Task: estimate the PBEsol result for WC-type NbN in P-6m2 (+1.2% biaxial strain in the (10-10) plane).
Answer: volume 10.8 Å³/atom
When unstrained NbN (P-6m2) is measured, the volume is 10.44 Å³/atom (diffraction).

Q: What does MACE-MPA-0 (machine-learned potential) give for wurtzite InAs in P63mc?
A: The volume is 29.7 Å³/atom.
Experiment gives InAs (F-43m) a volume of 27.79 Å³/atom (diffraction).